{"formula": "cubic SnPb3", "sg": "Fm-3m, no. 225", "xc": "DFT (PBEsol)", "remark": "doubtful", "average Fermi velocity [10⁵ m/s]": 10.53}
{"formula": "L12-ordered CuPt3", "xc": "MS2", "remark": "doubtful", "average Fermi velocity [10⁵ m/s]": 4.167}
{"formula": "L12 AuAg3", "sg": "Pm-3m", "xc": "DFT (r2SCAN)", "remark": "doubtful", "average Fermi velocity [10⁵ m/s]": 11.34}
{"formula": "CuTlO2", "sg": "R-3m", "xc": "DFT (PBE)", "average Fermi velocity [10⁵ m/s]": 2.227}
{"formula": "hexagonal Ge2SiC", "sg": "P-6m2, no. 187", "xc": "rev-vdW-DF2", "average Fermi velocity [10⁵ m/s]": 3.901}
{"formula": "cubic ReO3", "case": "+2% uniaxial strain along [001], other dimensions held", "xc": "DFT (r2SCAN)", "average Fermi velocity [10⁵ m/s]": 8.566, "strain energy per atom [meV per atom]": 9.626, "σ_uniaxial (tensile > 0) [GPa]": 11.73}
{"formula": "monoclinic S", "sg": "C2/m, no. 12", "case": "at 4.5 GPa", "xc": "PW91", "average Fermi velocity [10⁵ m/s]": 6.101}
{"formula": "rhombohedral TaWC2", "sg": "R-3m, no. 166", "case": "+1.2% uniaxial strain along [1-100]", "xc": "DFT (PBE)", "average Fermi velocity [10⁵ m/s]": 7.172, "strain energy per atom [meV per atom]": 2.233, "σ_uniaxial (tensile > 0) [GPa]": 5.314}
{"formula": "tetragonal Ga2Ir", "sg": "P4/mmm, no. 123", "xc": "WC", "remark": "doubtful", "average Fermi velocity [10⁵ m/s]": 6.890}
{"formula": "hexagonal AgCu2Al", "sg": "P-6m2, no. 187", "xc": "DFT (PBEsol)", "average Fermi velocity [10⁵ m/s]": 9.485, "intraband plasma frequency ωp (isotropic average) [eV]": 6.580, "ab-plane unscreened plasma frequency [eV]": 6.311, "c-axis unscreened plasma energy [eV]": 7.087, "⟨ρλ⟩ (orientational average) [10⁻¹⁶ Ω m²]": 11.93, "(ρλ)_ab [10⁻¹⁶ Ω m²]": 12.03}
{"formula": "AuAl3", "sg": "Fm-3m", "case": "on the lattice of AuGa3", "xc": "PBE+D3(BJ)", "average Fermi velocity [10⁵ m/s]": 10.14}
{"formula": "tetragonal MgIn3", "sg": "P4/mmm, no. 123", "case": "started as P4/mmm", "xc": "PBE+D3(BJ)", "remark": "doubtful", "average Fermi velocity [10⁵ m/s]": 9.383}
{"formula": "rhombohedral SnTe", "sg": "R-3m, no. 166", "case": "on the lattice of PtTe", "xc": "PBE+D3(BJ)", "average Fermi velocity [10⁵ m/s]": 7.627}
{"formula": "alpha-Ga", "xc": "DFT (PBEsol)", "remark": "doubtful", "average Fermi velocity [10⁵ m/s]": 7.693}
{"formula": "rhombohedral NiCoO2", "sg": "R-3m, no. 166", "xc": "DFT (PBEsol)", "average Fermi velocity [10⁵ m/s]": 2.185}
{"formula": "cubic NaPb3", "sg": "Pm-3m, no. 221", "xc": "DFT (PBE)", "remark": "doubtful", "average Fermi velocity [10⁵ m/s]": 6.023}
{"formula": "cubic CaSi2", "sg": "Fm-3m, no. 225", "xc": "DFT (PBEsol)", "remark": "doubtful", "average Fermi velocity [10⁵ m/s]": 5.627}
{"formula": "AuCu3-type MgPd3", "xc": "DFT (PBE)", "remark": "doubtful", "average Fermi velocity [10⁵ m/s]": 3.486}
{"formula": "hexagonal SbTe", "sg": "P63/mmc, no. 194", "xc": "PBE+D3(BJ)", "average Fermi velocity [10⁵ m/s]": 5.143, "E − E(P-3m1) [meV per atom]": 389.7}
{"formula": "rhombohedral ZrBr", "sg": "R-3m, no. 166", "case": "+0.8% biaxial strain in the (0001) plane", "xc": "r2SCAN+rVV10", "average Fermi velocity [10⁵ m/s]": 1.736}
{"formula": "CsCl-type LiAg", "sg": "Pm-3m, no. 221", "xc": "DFT (PBE)", "remark": "doubtful", "average Fermi velocity [10⁵ m/s]": 9.940}
{"formula": "L10 NiCu", "case": "+4.5% biaxial strain in the (100) plane", "xc": "DFT (PBE)", "average Fermi velocity [10⁵ m/s]": 2.651, "strain energy per atom [meV per atom]": 37.47}
{"formula": "B1 CdSe", "expt.": "CdSe (P63mc): shear modulus 15.29 GPa (polycrystal, 295 K, from pulse-echo speeds of sound), Young's modulus 42 GPa", "xc": "DFT (PBE)", "average Fermi velocity [10⁵ m/s]": 4.190, "arithmetic mean of the Voigt and Reuss shear moduli [GPa]": 27.52, "Young's modulus E in the Hill approximation [GPa]": 71.82, "stiffness matrix element C11 [GPa]": 103.6, "stiffness matrix element C12 [GPa]": 40.15, "stiffness matrix element C44 [GPa]": 25.03}
{"formula": "rhombohedral SnHgSeTe", "sg": "R3m, no. 160", "xc": "PBE+D3(BJ)", "average Fermi velocity [10⁵ m/s]": 2.579}